formula, symmetry, case, experiment, theory, remark, V/N [Å^3/atom]
ordered In₂.₅Al₀.₅As₀.₅P₃.₅, R3m, "(0001) biaxial strain, ε = -1%", -, PET-OMat-S (machine-learned potential), -, 25
cobalt chromium gallium oxide Co₂CrGaO₆, R3, "(0001) biaxial strain, ε = +1.6%", -, MACE-MPA-0 (machine-learned potential), -, 10
ordered CaAuAs₀.₅Sb₀.₅, P3m1, "(0001) biaxial strain, ε = +3%", -, MACE-MPA-0 (machine-learned potential), -, 24
H₈Si, I4̄m2, at p = 2 GPa, -, vdW-DF-C09, -, 8
TiCo₇ intermetallic, P6̄m2, -, -, MS-B86bl, doubtful, 11
Ru₄CuAl₅ intermetallic, P4/mmm, uniaxial strain ∥ [100]: -3%, -, PET-OMAD-S (machine-learned potential), -, 13
Ni₃AlZn₂Ga intermetallic, C2/m, "(010) biaxial strain, ε = -1.6%", -, DFT (PBEsol), -, 13
Ta2CuCo3Ni2, Cmmm, -, -, DFT (PBEsol), -, 12
silver indium sulfide AgInS₂, R3̄m, at p = 16 GPa, AgInS2 (R-3m) at ambient pressure: volume = 19.76 Å³/atom (diffraction), SCAN, -, 17
CN6O, Pnma, at 2 GPa, "CN6O (Pnma) at ambient pressure: volume = 13.58 Å³/atom (150 K, diffraction)", PET-MAD-S 1.6+D3(BJ) (machine-learned potential), -, 12
WCo₇ intermetallic, Fm3̄m, -, -, DFT (PBEsol), -, 11
CaHMgP, P6₃mc, -, -, r2SCAN meta-GGA, -, 19
Zr4Cd, C2/m, -, -, PET-OMat-S (machine-learned potential), -, 23
Tl3MnCl5, I4/mcm, -, -, r2SCAN+rVV10, -, 28
CaFeNiSi2, I-4m2, -1% biaxial strain in the (001) plane, -, r2SCAN meta-GGA, -, 15
lead antimonide PbSb, R3m, -, -, DFT-LDA, -, 35
cobalt nickel germanide Co₆NiGe₄, P3m1, -, -, optB86b-vdW, -, 12
ordered CaAl₁.₅Ga₂.₅, C222, -, -, PET-OMAD-S (machine-learned potential), -, 19
cubic BN, -, "(111) biaxial strain, ε = +2%", unstrained BN (F-43m): volume = 5.91 Å³/atom (diffraction), DFT-LDA, -, 6
Ti₅Mo₄ intermetallic, P3̄m1, "(101̄0) biaxial strain, ε = +1.2%", -, HSE03, -, 16
Hf3Si3N8, C2, -, -, PET-OMAD-S+D3(BJ) (machine-learned potential), -, 11
Ta2Re2Se5Te3, P3m1, -, -, rev-vdW-DF2, -, 23
VPd₆In intermetallic, P4/mmm, at p = 10 GPa, -, rVV10, -, 15
MoNbV2C3, R3m, -, -, HSE06 hybrid DFT, -, 11
Mg₂S₄Si, P3̄m1, -, -, DFT (PBEsol), -, 20
ordered Zr₀.₅Ti₀.₅O₂, I4₁md, -, -, DFT (PBEsol), -, 12
Ga2Al4Sb5P, P3m1, -, -, DFT (PBEsol), -, 28
strontium tin bromide Sr₂SnBr₈, C2/m, -, -, revTPSS, -, 34
chalcopyrite CuGaS₂, -, -, volume = 18.72 Å³/atom (diffraction), PET-OMAD-S (machine-learned potential), -, 18
Ca2AuO2Cl, R-3m, -2% biaxial strain in the (0001) plane, -, DFT (PBEsol), -, 18
Fe₆Ge₄Si₂Ti, P6/mmm, -, -, DFT (PBEsol), doubtful, 12
strontium iridium oxide Sr₂IrO₄, I4/mmm, -, Sr2IrO4 (I41/acd): volume = 13.89 Å³/atom (diffraction), SevenNet-l3i5 (machine-learned potential), -, 14